DFT results

Cs2AsBr5 (I4mm), point defect Ba_Cs, 1 out of 8 / HSE06 (remark: doubtful: a missing or small moment may come from starting with too little spin, or none) / computed maximum bandgap in the neighbourhood of the Fermi energy: 3.131 eV / computed electronic gap between occupied and empty levels: 0.000 eV
geikielite (TiMgO3) / r²SCAN+D3(BJ) / formation energy per atom: -3.28 eV atom⁻¹; vs experiment: formation enthalpy = -1570 kJ/mol (298 K, Kubaschewski's thermochemical tables)